Calculated properties

SevenNet-0 (machine-learned potential) run on Ga3AlO6 [R3] finished: E_f = -2.15 eV/atom
HSE06@PBE run on SnGeSe2 [Pmc21], -1.5% uniaxial strain along [100] finished: computed energy gap = 1.06 eV
PET-OMat-S (machine-learned potential) run on trigonal InGaAl2N4 [P3m1, #156] finished: cell volume per atom = 12.2 Å³ per atom
HSE06@PBE run on orthorhombic HfO2 (hafnium oxide) [Pca21, #29] finished: computed energy gap = 6.28 eV [measured: HfO2 (phase not stated): band gap = 5.68 eV (approximate value)]
rev-vdW-DF2 run on WMoSe4 [P-6m2], -2% biaxial strain in the (0001) plane finished: computed energy gap = 0.93 eV [measured: Mo0.5W0.5Se2 (monolayer, P63/mmc): optical gap = 1.63 eV (monolayer, 12 K, photoluminescence)]
r²SCAN run on trigonal MgZn2O3 [P3m1, #156], under 12 GPa (remark: doubtful) finished: hole eff. mass (directional harmonic avg.) = 0.770 mₑ
r2SCAN+rVV10 run on trigonal NiAgAl3 [P3m1, #156] finished: cell volume per atom = 15.4 Å³ per atom
PBE0@PBE run on cubic perovskite barium zirconate, under 12 GPa finished: computed energy gap = 5.83 eV [measured: BaZrO3 (Pm-3m) at ambient pressure: band gap = 4.93 eV (powder, diffuse reflectance)]
GGA-PBEsol run on monoclinic Ta3VO10 [Pm, #6], -1.6% isotropic strain within the (001) plane finished: avg. in-plane stress (+ = tension) = -6.318 GPa
GW (G0W0 from PBE) run on tetragonal potassium niobate, +0.75% isotropic strain within the (001) plane finished: computed energy gap = 2.63 eV
LDA run on monoclinic ordered Ge0.25Si0.75O2 [C2, #5] finished: electron effective mass = 0.57 mₑ
GGA-PBEsol run on monoclinic ordered Hf0.5Zr0.5N [C2/m, #12], ordered R-3m structure finished: computed energy gap = 0.00 eV
SevenNet-l3i5 (machine-learned potential) run on rhombohedral ordered Sn0.4375Si0.5625 [R3m, #160] finished: G_H = 25.04 GPa, Hill-averaged Young's modulus = 65.05 GPa, stiffness matrix element C11 = 88.72 GPa, stiffness matrix element C12 = 35.53 GPa, stiffness matrix element C13 = 34.56 GPa, stiffness matrix element C33 = 98.26 GPa
optB88-vdW run on ScVBr6 [P-31m], +2% uniaxial strain along [1-100], other dimensions held finished: net magnetic moment μ = 0.25 μB per atom
LDA run on B2 MgSc [Pm-3m] finished: cell volume per atom = 21.7 Å³ per atom
GGA-PBE run on orthorhombic BiSbO4 (bismuth antimonate) [Cmmm, #65], uniaxial ε_[001] = +2.4%, ε_⊥ = 0 (remark: without LO-TO splitting) finished: highest phonon wavenumber at q = 0 (without LO–TO splitting) = 639 cm^-1 [measured: unstrained BiSbO4 (C2/c): highest zone-centre phonon = 783 cm⁻¹ (powder, Raman)]